Mg<sub>3</sub>Zn<sub>4</sub>O<sub>7</sub> in R3m, R3m order with 14% unlike pairs
functional: LAK
calculated smallest direct gap: 1.855 eV

γ-Si3N4 in Fd-3m
functional: MS2
remark: doubtful: it includes the strain energy of another functional's geometry
total-energy difference E − E_P63/m: 107.5 meV atom⁻¹

Al<sub>4</sub>NPSb<sub>2</sub> in R3m
functional: DFT-PBEsol
mean atomic volume: 21.7 Å3/atom

TiCl<sub>4</sub> in P2/c, on the lattice of HfCl4
functional: PBE+D3(BJ)
minimum optical phonon frequency ω<sub>min</sub> at the Γ point (imaginary modes negative): 33.30 1/cm
mean electronic dielectric constant ε<sub>∞</sub>: 3.590
direction-averaged n(0): 1.895

Mo<sub>3</sub>C<sub>2</sub> in Pnma, on the lattice of Cr3C2
functional: DFT-PBE
near-Fermi-level density of states (DOS, window half-width ≈ 0.4 eV): 0.372 states/eV per atom

MoCrSb<sub>4</sub> in P2/m, -1% biaxial strain in the (001) plane
functional: DFT-PBEsol
longest Cr–neighbour distance in the first coordination sphere: 2.693 Å
relative change in the (001) interplanar spacing: 0.721 %

WP<sub>2</sub> in C2/m, -3% uniaxial strain along [010]
functional: DFT-PBE
near-Fermi-level density of states (DOS, window half-width ≈ 0.2 eV): 0.258 states/eV per atom

SiC in P6<sub>3</sub>mc, +0.8% biaxial strain in the (0001) plane
functional: PET-OMAD-S (machine-learned potential)
mean atomic volume: 10.5 Å3/atom
lab value: unstrained SiC (R3m): volume 10.35 Å³/atom (diffraction)

MgPbN2 in R-3m
functional: DFT-PBEsol
bulk modulus B<sub>0</sub>: 141 GPa

Hf<sub>2</sub>ZrCN<sub>2</sub> in I4/mmm, -0.8% biaxial strain in the (001) plane
functional: DFT-PBE
near-Fermi-level density of states (DOS, window half-width ≈ 0.2 eV): 0.244 states/eV per atom
E<sub>strain</sub>: 3.191 meV atom⁻¹
mean in-plane stress (negative in compression): -5.083 GPa

ZrTi2VSi4 in Pmmm, +3% shear strain between [100] and [010]
functional: DFT-PBE
near-Fermi-level density of states (DOS, window half-width ≈ 0.2 eV): 0.565 states/eV per atom

YInAl<sub>2</sub>N<sub>4</sub> in P4/mmm, on the lattice of ScInAl2N4
functional: PET-OMat-S+D3(BJ) (machine-learned potential)
VRH shear modulus G: 159.1 GPa
VRH-averaged elastic modulus E: 399.1 GPa
elastic stiffness c11: 497.8 GPa
elastic stiffness c12: 165.7 GPa
elastic stiffness c13: 159.2 GPa
elastic stiffness c33: 474.7 GPa

L12 MgAg<sub>3</sub>, +0.5% biaxial strain in the (001) plane
functional: DFT-PBEsol
minimum optical phonon frequency ω<sub>min</sub> at the Γ point (imaginary modes negative): 105.5 1/cm

hcp Ag in P6<sub>3</sub>/mmc, -1% biaxial strain in the (0001) plane
functional: DFT (r2SCAN)
remark: doubtful
E<sub>strain</sub>: 2.229 meV atom⁻¹

NbMo<sub>3</sub>S<sub>8</sub> in P-6m2
functional: GFN1-xTB (tight binding)
remark: doubtful: it relaxed to a cell whose proportions differ from the given one's by over 8%
mean atomic volume: 17.4 Å3/atom

FeGaO<sub>2</sub>Cl<sub>2</sub>, 2D slab
functional: DFT-PBEsol
remark: doubtful
electron affinity: 6.20 eV